[DFT (r2SCAN)] tetragonal strontium nickel silicide (SrNiSi) in P4/nmm, (001) plane strained biaxially by +0.5%: a-axis length = 4.004 Å, unit-cell edge length c = 8.855 Å, ρ = 4.081 g/cm³, mean nearest-neighbor separation = 2.593 Å, minimum distance from Sr to its nearest neighbors = 3.217 Å, maximum first-shell Sr–neighbour separation r_max = 3.300 Å
[DFT (r2SCAN)] orthorhombic barium copper oxide (BaCu3O4) in Cmmm: a-axis length = 5.508 Å, length of lattice vector b = 10.97 Å, unit-cell edge length c = 3.954 Å, ρ = 5.447 g/cm³, mean nearest-neighbor separation = 2.029 Å [lab value: a = 5.5, b = 10.98 Å (X-ray diffraction, on the paper's own axes)]
[r2SCAN+rVV10] rhombohedral GeSb2Se4 in R-3m, pressurized to 0.5 GPa: a-axis length = 3.998 Å, unit-cell edge length c = 38.46 Å, ρ = 5.913 g/cm³, mean nearest-neighbor separation = 2.788 Å, minimum distance from Se to its nearest neighbors = 2.779 Å, maximum first-shell Se–neighbour separation r_max = 2.989 Å
[DFT (r2SCAN)] Rh2PdZn3 in P4/mmm, at 12 GPa: a-axis length = 2.945 Å, unit-cell edge length c = 8.806 Å, ρ = 11.05 g/cm³, mean nearest-neighbor separation = 2.536 Å, minimum distance from Pd to its nearest neighbors = 2.575 Å, maximum first-shell Pd–neighbour separation r_max = 2.575 Å
[hybrid DFT (HSE06)] monoclinic lithium copper oxide (Li5CuO4) in C2/m, (100) plane strained biaxially by -1%: a-axis length = 4.637 Å, length of lattice vector b = 9.054 Å, unit-cell edge length c = 4.544 Å, ρ = 2.922 g/cm³, mean nearest-neighbor separation = 1.877 Å, minimum distance from O to its nearest neighbors = 1.836 Å
[DFT (r2SCAN)] MgCN2 in R-3m: a-axis length = 3.256 Å, unit-cell edge length c = 14.13 Å, ρ = 2.471 g/cm³, mean nearest-neighbor separation = 1.467 Å, minimum distance from N to its nearest neighbors = 1.226 Å, maximum first-shell N–neighbour separation r_max = 1.226 Å [lab value: a = 3.273, c = 14.128 Å (powder X-ray diffraction)]
[DFT (r2SCAN)] Ti2NiAu in P4mm: a-axis length = 3.165 Å, unit-cell edge length c = 6.026 Å, ρ = 9.665 g/cm³, mean nearest-neighbor separation = 2.620 Å
[DFT (r2SCAN)] orthorhombic tantalum oxide (Ta2O5) in Pmmn, (100) plane strained biaxially by +0.8%: a-axis length = 3.813 Å, length of lattice vector b = 13.11 Å, unit-cell edge length c = 3.907 Å, ρ = 7.515 g/cm³, mean nearest-neighbor separation = 1.895 Å, minimum distance from O to its nearest neighbors = 1.847 Å [lab value: unstrained Ta2O5 (phase not stated): density 8.2 g/cm³ (given as specific gravity)]
[DFT (r2SCAN)] ScZnGaAl in Pmmm: a-axis length = 4.001 Å, length of lattice vector b = 4.043 Å, unit-cell edge length c = 4.095 Å, ρ = 5.189 g/cm³, mean nearest-neighbor separation = 2.844 Å
[DFT (r2SCAN)] MgHgSe2 in P-4m2, +3.6% biaxial strain in the (001) plane: a-axis length = 4.471 Å, unit-cell edge length c = 5.640 Å, ρ = 5.640 g/cm³, mean nearest-neighbor separation = 2.618 Å, minimum distance from Se to its nearest neighbors = 2.591 Å, maximum first-shell Se–neighbour separation r_max = 2.697 Å
[r2SCAN+D3(BJ)] HfTiSe2Te2 in P-3m1: a-axis length = 3.750 Å, unit-cell edge length c = 12.74 Å, ρ = 6.845 g/cm³, mean nearest-neighbor separation = 2.720 Å
[DFT (r2SCAN)] orthorhombic ordered AlP0.2As0.2Sb0.6 in Imm2, pressurized to 1 GPa: a-axis length = 4.182 Å, length of lattice vector b = 4.183 Å, unit-cell edge length c = 29.42 Å, ρ = 3.911 g/cm³, mean nearest-neighbor separation = 2.540 Å, minimum distance from As to its nearest neighbors = 2.483 Å
[DFT (r2SCAN)] trigonal ordered Hf1.5Ti0.5BiP in P3m1: a-axis length = 3.798 Å, unit-cell edge length c = 13.22 Å, ρ = 10.69 g/cm³, mean nearest-neighbor separation = 2.641 Å
[DFT (r2SCAN)] post-perovskite CaPtO3: a-axis length = 3.151 Å, length of lattice vector b = 9.911 Å, unit-cell edge length c = 7.373 Å, ρ = 8.168 g/cm³, mean nearest-neighbor separation = 2.087 Å, average distance between Pt and its 6 nearest neighbours = 2.042 Å [lab value: a = 3.126, b = 9.92, c = 7.351 Å (diffraction, on the paper's own axes)]
[DFT (r2SCAN)] monoclinic ScAg3As2O8 in C2/m, +3% [010] uniaxial strain: a-axis length = 9.011 Å, length of lattice vector b = 5.907 Å, unit-cell edge length c = 7.151 Å, ρ = 5.660 g/cm³, mean nearest-neighbor separation = 1.834 Å, minimum distance from Sc to its nearest neighbors = 2.090 Å
[DFT (r2SCAN)] tetragonal LaBi2O4I in P4/mmm: a-axis length = 4.008 Å, unit-cell edge length c = 9.791 Å, ρ = 7.894 g/cm³, mean nearest-neighbor separation = 2.469 Å [lab value: a = 4.001, c = 9.656 Å (diffraction)]